Simulation summary

Compound	Symmetry	Case	Functional	Remark	Result	lab value
F4Ir	Fdd2, no. 43	at 2.5 GPa	SCAN+rVV10	-	total magnetic moment per atom 0.2 μB/atom	-
BiFeGa2O6	R3, no. 146	-	r²SCAN	not the ground state	c33 248.1 GPa; c44 62.24 GPa; maximum spin magnetic moment on a single atom 4.047 μ_B; Poisson's ratio ν_H in the Hill approximation 0.320; aggregate compressional wave velocity V_P 5.954 km/s; speed of sound (shear waves, polycrystal) 3.061 km/s	-
AlB2Fe2 MAB phase	-	+2.4% biaxial strain in the (001) plane	PBEsol	-	total magnetic moment per atom 0.4 μB/atom	unstrained AlB2Fe2 (Cmmm): saturation moment per atom 0.48 μB (2 K, saturation magnetisation)
Co2PdPt	P4/mmm, no. 123	-	HSE06	-	total magnetic moment per atom 1.2 μB/atom	-